Computed values

WMoSe2Te2 in No. 156
functional: HSE06
computed energy band gap: 0.98 eV

FeMoPBi in No. 6
functional: r2SCAN
total magnetic moment per atom: 0.52 Bohr magnetons per atom

SnTe in No. 160
functional: LDA
polycrystalline shear modulus in the Voigt-Reuss-Hill approximation: 32.81 GPa
modulus of elasticity (Hill average): 80.87 GPa
elastic constant C11: 92.70 GPa
elastic constant C12: 20.37 GPa
elastic constant C13: 38.26 GPa
elastic constant C33: 74.33 GPa
expt.: SnTe (Fm-3m): shear modulus = 20.8 GPa (isotropic average of measured elastic constants), Young's modulus = 51.2 GPa (ultrasonic pulse echo)

ZnGeO2 in No. 8
functional: rev-vdW-DF2
theoretical density: 5.290 g cm⁻³
mean nearest-neighbour (NN) spacing: 1.924 Å
cell parameter a: 4.983 Å
cell length b: 4.652 Å
c-axis lattice parameter: 9.250 Å
lattice parameter β (conventional cell): 95.44 deg

Y3Si2Br in P-3m1
functional: PBEsol
theoretical density: 4.510 g cm⁻³
mean nearest-neighbour (NN) spacing: 2.842 Å
cell parameter a: 4.089 Å
c-axis lattice parameter: 10.24 Å
avg. NN distance at the Br site (6 neighbors): 3.097 Å

ZrGeO4 in No. 65, +3% uniaxial strain along [100]
functional: PBE
direction-averaged optical dielectric constant: 4.917
n_avg (long-wavelength limit, mean over directions): 2.217

Li2Fe2PAs in No. 99, -2.25% uniaxial strain along [001]
functional: SevenNet-0 (machine-learned potential)
cell volume per atom: 14.3 Å3/atom

rock-salt YAs in Fm-3m, -1.5% uniaxial strain along [001]
functional: PBEsol
theoretical density: 5.806 g cm⁻³
mean nearest-neighbour (NN) spacing: 2.830 Å
d_min(As–first shell): 2.830 Å
maximum first-shell As–neighbour separation r_max: 2.877 Å
⟨ε⊥⟩: 0.161 %
expt.: unstrained YAs (Fm-3m): density = 5.59 g/cm³ (298 K)

Ti2CN in No. 123, at 4 GPa
functional: PBEsol
density of states within about 0.2 eV of the Fermi energy: 0.304 states/eV per atom
average band velocity magnitude at EF: 6.143 10⁵ m/s

double perovskite La2CoRuO6
functional: PBE+U
formation energy: -2.68 eV atom⁻¹

ZnAl2S4 in No. 82
functional: r²SCAN+rVV10
computed energy band gap: 3.63 eV
expt.: ZnAl2S4 (layered hexagonal): band gap = 4.36 eV

PbGe3 in No. 12
functional: PBEsol
avg. NN distance at the Pb site (4 neighbors): 2.724 Å

ordered Ti0.5Hf0.5O2 in No. 65
functional: LDA (VWN)
computed energy band gap: 2.01 eV
expt.: Ti0.5Hf0.5O2 (orthorhombic, Pbcn): optical gap = 3.42 eV (film, as deposited, indirect allowed transition, XPS Hf:Ti 0.48:0.52, optical absorption)

In5NP2As2 in No. 160
functional: PET-MAD-S 1.6 (machine-learned potential)
min. optical phonon freq. at Γ (imag. as negative): 34.18 1/cm

GdGa3O6 in No. 8
functional: MACE-MPA-0 (machine-learned potential)
cell volume per atom: 12.6 Å3/atom

RuCo2NiSi8 in No. 8
functional: PBE
density of states within about 0.4 eV of the Fermi energy: 0.365 states/eV per atom